Simulation summary

crystal; symmetry; system; functional; remark; result; expt.
monoclinic Ag2Cu3NiSn2; Pm, #6; -; PET-OMat-S (machine-learned potential); -; "modulus of rigidity (Hill average) 25.67 GPa; E_Hill 70.81 GPa"; -
hexagonal Li9Ge4; P63/mmc, #194; +2.4% uniaxial strain along [0001]; DFT (PBE); -; "a-axis lattice constant 4.478 angstrom; unit-cell edge length c 24.37 angstrom; density 2.770 g cm⁻³; mean distance to the closest neighbouring atom 2.641 angstrom; smallest first-neighbour distance of germanium 2.443 angstrom; longest center-to-vertex distance in the Ge coordination polyhedron 3.224 angstrom"; unstrained Li9Ge4 (Cmcm): density = 2.62 g/cm³ (directly measured, not X-ray density)
rhombohedral Cd2AsCl; R3m, #160; -1.2% biaxial strain in the (0001) plane; CHGNet 0.3.0+D3(BJ) (machine-learned potential); doubtful: it relaxed to a cell whose proportions differ from the given one's by over 8%; "strain energy 1.662 meV per atom; average in-plane normal stress (+ tensile, − compressive) -0.843 GPa"; -
orthorhombic WTiMo2Te8; Pmm2, #25; +1.5% uniaxial strain along [100]; DFT (r2SCAN); -; electronic density of states near the Fermi level (within about 0.4 eV) 0.377 states/eV per atom; -
orthorhombic In6Ga2Te7S; Amm2, #38; -1% uniaxial strain along [100]; DFT (PBEsol); -; mean atomic volume 29.2 Å³ per atom; -
tetragonal WSO6; P4/mmm, #123; -; MACE-MPA-0 (machine-learned potential); without LO-TO splitting; highest-frequency Γ mode without LO–TO splitting 869 cm^-1; -
trigonal ordered Mg0.5Zn0.5O; P3m1, #156; +1% biaxial strain in the (11-20) plane; DFT (PBEsol); -; strain component in the direction normal to (11-20) -1.031 %; -
HfMoS4; -; 2D slab, +2.25% biaxial strain in its plane; rev-vdW-DF2; -; "electronic density of states near the Fermi level (within about 0.2 eV) 0.569 states/eV per atom; strain energy 13.14 meV per atom; mean in-plane stress (σxx + σyy)/2 (negative in compression) 2.842 N/m"; -
tetragonal YNi2B2Ge; I4/mmm, #139; -; DFT (PBEsol); -; ΔHf -0.20 eV per atom; -
cubic BaZrO3; Pm-3m; +0.8% uniaxial strain along [111]; DFT (LDA); without LO-TO splitting; highest-frequency Γ mode without LO–TO splitting 523 cm^-1; unstrained BaZrO3 (cubic perovskite, Pm-3m): highest zone-centre phonon = 516 cm⁻¹ (single crystal, infrared reflectivity with Kramers-Kronig analysis)
cubic AlB3P4; P-43m, #215; +1% uniaxial strain along [111]; DFT (PBEsol); without LO-TO splitting; highest-frequency Γ mode without LO–TO splitting 696 cm^-1; -
trigonal Sn2GeS3; P-3m1, #164; -; DFT (PBEsol); -; ΔHf -0.40 eV per atom; -
monoclinic BiSbSeTe2; C2/m, #12; -; PBE+D3; doubtful: the gap is so narrow that the bands may be crossed or inverted; calculated Eg^dir 0.069 eV; -
NaAuF4; I4/mcm; +2% biaxial strain in the (110) plane; DFT (PBE); -; "strain energy 2.116 meV per atom; average in-plane normal stress (+ tensile, − compressive) 1.145 GPa"; -
rhombohedral Hf5CO4; R-3m, #166; -; DFT (PBEsol); -; electronic density of states near the Fermi level (within about 0.2 eV) 0.367 states/eV per atom; -
trigonal Ga6PAs5; P3m1, #156; -; DFT (PBEsol); -; ΔHf -0.31 eV per atom; -